## layered CoLiO2
HSE06+D3 results
aggregate shear modulus: 117 GPa
isotropic Young's modulus: 288 GPa
polycrystalline Poisson's ratio ν: 0.235
elastic stiffness constant C11: 443 GPa
elastic stiffness constant C12: 115 GPa
elastic stiffness constant C13: 75.0 GPa
measured: shear modulus = 80 GPa (pulse-echo ultrasound), Young's modulus = 191 GPa (nanoindentation), Poisson's ratio = 0.24 (pulse-echo ultrasound)

## Si-I
revTPSS results
aggregate shear modulus: 62.8 GPa
isotropic Young's modulus: 154 GPa
polycrystalline Poisson's ratio ν: 0.226
elastic stiffness constant C11: 157 GPa
elastic stiffness constant C12: 61.9 GPa
elastic stiffness constant C13: 61.9 GPa
measured: shear modulus = 66.7 GPa (298 K, Voigt-Reuss-Hill average), Young's modulus = 160 GPa (298 K), Poisson's ratio = 0.22 (diamond, single crystal), C11 = 166 GPa (diamond, ultrasonic wave propagation), C12 = 63.9 GPa (diamond, 300 K), C13 = 67.4 GPa (single crystal, sample axes, axes 1 and 2 not cube axes, laser ultrasonics group velocity)

## orthorhombic GaLaO3 (space group Pnma)
revTPSS results
aggregate shear modulus: 82.0 GPa
isotropic Young's modulus: 212 GPa
polycrystalline Poisson's ratio ν: 0.295
elastic stiffness constant C11: 270 GPa
elastic stiffness constant C12: 99.2 GPa
elastic stiffness constant C13: 117 GPa

## B1 BaS
r2SCAN+D4 results
aggregate shear modulus: 26.4 GPa
isotropic Young's modulus: 66.3 GPa
polycrystalline Poisson's ratio ν: 0.258
elastic stiffness constant C11: 102 GPa
elastic stiffness constant C12: 17.4 GPa
elastic stiffness constant C13: 17.4 GPa

## BaSO4 (space group Pnma)
BEEF-vdW results
aggregate shear modulus: 16.9 GPa
isotropic Young's modulus: 45.3 GPa
polycrystalline Poisson's ratio ν: 0.339
elastic stiffness constant C11: 77.6 GPa
elastic stiffness constant C12: 38.5 GPa
elastic stiffness constant C13: 30.2 GPa
measured: shear modulus = 22.8 GPa (barite), Young's modulus = 57.8 GPa (barite, polycrystal, natural massive barite), Poisson's ratio = 0.33 (barite, isotropic polycrystal average)

## NaCl-type LiI
DFT (PBE) results
aggregate shear modulus: 12.4 GPa
isotropic Young's modulus: 30.8 GPa
polycrystalline Poisson's ratio ν: 0.241
elastic stiffness constant C11: 33.2 GPa
elastic stiffness constant C12: 13.2 GPa
elastic stiffness constant C13: 13.2 GPa
measured: shear modulus = 10.89 GPa (rock salt, single crystal, 295 K, Hill average of single-crystal constants, ultrasonic pulse), Young's modulus = 27.45 GPa (NaCl structure, polycrystal, 298 K, Voigt-Reuss-Hill average of single-crystal constants, from single-crystal elastic constants), Poisson's ratio = 0.262 (NaCl structure, polycrystal, 298 K, Voigt-Reuss-Hill average of single-crystal constants, from single-crystal elastic constants), C11 = 28.5 GPa (single crystal, 298 K), C12 = 14 GPa (NaCl type, 298 K, adiabatic)

## alpha-Sr3(PO4)2 (space group R-3m)
r2SCAN meta-GGA results
aggregate shear modulus: 49.4 GPa
isotropic Young's modulus: 127 GPa
polycrystalline Poisson's ratio ν: 0.281
elastic stiffness constant C11: 159 GPa
elastic stiffness constant C12: 65.9 GPa
elastic stiffness constant C13: 55.0 GPa

## antifluorite Na2S (space group Fm-3m)
revPBE results
aggregate shear modulus: 17.0 GPa
isotropic Young's modulus: 41.8 GPa
polycrystalline Poisson's ratio ν: 0.225
elastic stiffness constant C11: 50.2 GPa
elastic stiffness constant C12: 12.9 GPa
elastic stiffness constant C13: 12.9 GPa
measured: C11 = 81.4 GPa (antifluorite), C12 = 33.4 GPa (antifluorite)

## spherocobaltite (CoCO3)
BEEF-vdW results
aggregate shear modulus: 48.4 GPa
isotropic Young's modulus: 126 GPa
polycrystalline Poisson's ratio ν: 0.299
elastic stiffness constant C11: 210 GPa
elastic stiffness constant C12: 94.3 GPa
elastic stiffness constant C13: 60.4 GPa

## C15 ZrCr2 (space group Fd-3m)
LAK results
aggregate shear modulus: 54.4 GPa
isotropic Young's modulus: 134 GPa
polycrystalline Poisson's ratio ν: 0.228

## VCeO4 (space group I41/amd)
DFT (PBE) results
aggregate shear modulus: 40.2 GPa
isotropic Young's modulus: 106 GPa
polycrystalline Poisson's ratio ν: 0.320
elastic stiffness constant C11: 176 GPa
elastic stiffness constant C12: 21.2 GPa
elastic stiffness constant C13: 64.6 GPa

## ZnCr2O4 (space group Fd-3m)
vdW-DF-cx results
aggregate shear modulus: 60.3 GPa
isotropic Young's modulus: 164 GPa
polycrystalline Poisson's ratio ν: 0.357
elastic stiffness constant C11: 258 GPa
elastic stiffness constant C12: 158 GPa
elastic stiffness constant C13: 158 GPa

## Be3Mn4Si3O12S (space group P-43n)
optB88-vdW results
aggregate shear modulus: 42.9 GPa
isotropic Young's modulus: 115 GPa
polycrystalline Poisson's ratio ν: 0.336
elastic stiffness constant C11: 160 GPa
elastic stiffness constant C12: 94.3 GPa
elastic stiffness constant C13: 94.3 GPa

## reedmergnerite (NaSi3BO8)
SCAN results
aggregate shear modulus: 51.1 GPa
isotropic Young's modulus: 125 GPa
polycrystalline Poisson's ratio ν: 0.228
elastic stiffness constant C11: 230 GPa
elastic stiffness constant C12: 15.3 GPa
elastic stiffness constant C13: 48.3 GPa

## sperrylite (PtAs2)
HSE06+D3 results
aggregate shear modulus: 112 GPa
isotropic Young's modulus: 278 GPa
polycrystalline Poisson's ratio ν: 0.242
elastic stiffness constant C11: 384 GPa
elastic stiffness constant C12: 77.3 GPa
elastic stiffness constant C13: 77.3 GPa

## K (space group Im-3m)
r2SCAN meta-GGA results
aggregate shear modulus: 1.17 GPa
isotropic Young's modulus: 3.15 GPa
polycrystalline Poisson's ratio ν: 0.351
elastic stiffness constant C12: 3.3 GPa
elastic stiffness constant C13: 3.3 GPa
elastic stiffness constant C44: 2.5 GPa
measured: shear modulus = 1.3 GPa (bcc), Young's modulus = 3.6 GPa (bcc), Poisson's ratio = 0.35 (bcc, polycrystal, derived from measured elastic moduli), C12 = 3.15 GPa (bcc, single crystal, 295 K, adiabatic), C44 = 1.88 GPa (single crystal)

## perovskite SnCaO3
vdW-DF2 results
aggregate shear modulus: 72.1 GPa
isotropic Young's modulus: 183 GPa
polycrystalline Poisson's ratio ν: 0.266
elastic stiffness constant C11: 247 GPa
elastic stiffness constant C12: 79.1 GPa
elastic stiffness constant C13: 88.9 GPa
measured: shear modulus = 88 GPa (powder, ultrasonic interferometry)

## 1T-TiSe2
r2SCAN+D3 results
aggregate shear modulus: 26.1 GPa
isotropic Young's modulus: 63.7 GPa
polycrystalline Poisson's ratio ν: 0.219
elastic stiffness constant C11: 121 GPa
elastic stiffness constant C12: 26.7 GPa
elastic stiffness constant C13: 13.1 GPa
measured: C11 = 120 GPa (trigonal, single crystal, inelastic neutron scattering), C12 = 42 GPa

## cubic TiBaO3 (space group Pm-3m)
HSEsol results
aggregate shear modulus: 129 GPa
isotropic Young's modulus: 319 GPa
polycrystalline Poisson's ratio ν: 0.233
elastic stiffness constant C11: 348 GPa
elastic stiffness constant C12: 124 GPa
elastic stiffness constant C13: 124 GPa
measured: Young's modulus = 120 GPa (cubic, ceramic, above Tc), C11 = 214 GPa (cubic), C12 = 140 GPa (cubic); TiBaO3 (P4mm): shear modulus = 37 GPa (298 K); TiBaO3 (tetragonal, P4mm): Poisson's ratio = 0.332 (293 K, polycrystal average from single-crystal data)

## szomolnokite (FeSO4·H2O)
BLYP results
aggregate shear modulus: 22.6 GPa
isotropic Young's modulus: 57.4 GPa
polycrystalline Poisson's ratio ν: 0.269
elastic stiffness constant C11: 95.8 GPa
elastic stiffness constant C12: 47.9 GPa
elastic stiffness constant C13: 22.7 GPa

## cubic Laves phase Al2Y
HSEsol results
aggregate shear modulus: 70.1 GPa
isotropic Young's modulus: 166 GPa
polycrystalline Poisson's ratio ν: 0.184
elastic stiffness constant C11: 194 GPa
elastic stiffness constant C12: 34.4 GPa
elastic stiffness constant C13: 34.4 GPa
measured: C11 = 171 GPa

## celestine (SrSO4)
SCAN results
aggregate shear modulus: 29.0 GPa
isotropic Young's modulus: 77.0 GPa
polycrystalline Poisson's ratio ν: 0.328
elastic stiffness constant C11: 130 GPa
elastic stiffness constant C12: 53.1 GPa
elastic stiffness constant C13: 56.0 GPa
measured: shear modulus = 21.5 GPa (celestite, single crystal, 298 K, isotropic average), Poisson's ratio = 0.38 (celestite)

## ω-WB2
r2SCANh results
aggregate shear modulus: 251 GPa
isotropic Young's modulus: 607 GPa
polycrystalline Poisson's ratio ν: 0.208
elastic stiffness constant C11: 643 GPa
elastic stiffness constant C12: 146 GPa
elastic stiffness constant C13: 198 GPa

## rhombohedral FeBiO3
DFT-LDA results
aggregate shear modulus: 37.8 GPa
isotropic Young's modulus: 103 GPa
polycrystalline Poisson's ratio ν: 0.362
elastic stiffness constant C11: 236 GPa
elastic stiffness constant C12: 151 GPa
elastic stiffness constant C13: 65.4 GPa
measured: C11 = 215 GPa (by acoustic pump-probe spectroscopy, on a single crystal)

## alpha-AgGaO2 (space group R-3m)
r2SCAN+rVV10 results
aggregate shear modulus: 48.3 GPa
isotropic Young's modulus: 132 GPa
polycrystalline Poisson's ratio ν: 0.367
elastic stiffness constant C11: 268 GPa
elastic stiffness constant C12: 96.9 GPa
elastic stiffness constant C13: 83.5 GPa

## γ-Sn3N4
vdW-DF2 results
aggregate shear modulus: 83.4 GPa
isotropic Young's modulus: 205 GPa
polycrystalline Poisson's ratio ν: 0.228
elastic stiffness constant C11: 198 GPa
elastic stiffness constant C12: 89.1 GPa
elastic stiffness constant C13: 89.1 GPa
measured: shear modulus = 64 GPa (γ, spinel, nanoindentation)

## zinc-blende GaP (space group F-43m)
SCAN results
aggregate shear modulus: 55.8 GPa
isotropic Young's modulus: 139 GPa
polycrystalline Poisson's ratio ν: 0.243
elastic stiffness constant C11: 145 GPa
elastic stiffness constant C12: 62.4 GPa
elastic stiffness constant C13: 62.4 GPa
measured: shear modulus = 56 GPa (polycrystal, 298 K), Young's modulus = 142.9 GPa (zincblende, isotropic polycrystal average), Poisson's ratio = 0.305 (298 K), C11 = 140.5 GPa (zinc blende, 300 K), C12 = 62.03 GPa

## rutile-type FeF2
RPBE results
aggregate shear modulus: 29.5 GPa
isotropic Young's modulus: 78.9 GPa
polycrystalline Poisson's ratio ν: 0.337
elastic stiffness constant C11: 102 GPa
elastic stiffness constant C12: 70.6 GPa
elastic stiffness constant C13: 65.4 GPa
measured: C11 = 121.1 GPa (298 K), C12 = 92.75 GPa (298 K), C13 = 88.81 GPa (298 K)

## perovskite NiKF3 (space group Pm-3m)
HSE06+D3 results
aggregate shear modulus: 46.7 GPa
isotropic Young's modulus: 119 GPa
polycrystalline Poisson's ratio ν: 0.274
elastic stiffness constant C11: 168 GPa
elastic stiffness constant C12: 47.1 GPa
elastic stiffness constant C13: 47.1 GPa
measured: shear modulus = 45.6 GPa (cubic perovskite, 298 K, Hill average of measured single-crystal elastic constants, ultrasonic pulse), Poisson's ratio = 0.273 (cubic perovskite, 298 K, Hill average of measured single-crystal elastic constants, ultrasonic pulse)

## ZnTe (space group F-43m)
r2SCAN+D3 results
aggregate shear modulus: 25.5 GPa
isotropic Young's modulus: 65.9 GPa
polycrystalline Poisson's ratio ν: 0.289
elastic stiffness constant C11: 73.9 GPa
elastic stiffness constant C12: 41.1 GPa
elastic stiffness constant C13: 41.1 GPa
measured: shear modulus = 23.5 GPa, Young's modulus = 61 GPa (literature aggregate value), Poisson's ratio = 0.31, C11 = 71.1 GPa (B3, single crystal, 295 K), C12 = 40.7 GPa (300 K)

## rock-salt EuSe
vdW-DF-cx results
aggregate shear modulus: 35.5 GPa
isotropic Young's modulus: 86.2 GPa
polycrystalline Poisson's ratio ν: 0.215
elastic stiffness constant C11: 139 GPa
elastic stiffness constant C12: 5.9 GPa
elastic stiffness constant C13: 5.9 GPa
measured: C11 = 116 GPa (cubic, 77 K), C12 = 12 GPa (cubic, 77 K)

## rock-salt SrTe (space group Fm-3m)
BEEF-vdW results
aggregate shear modulus: 20.0 GPa
isotropic Young's modulus: 49.3 GPa
polycrystalline Poisson's ratio ν: 0.232
elastic stiffness constant C11: 71.0 GPa
elastic stiffness constant C12: 10.5 GPa
elastic stiffness constant C13: 10.5 GPa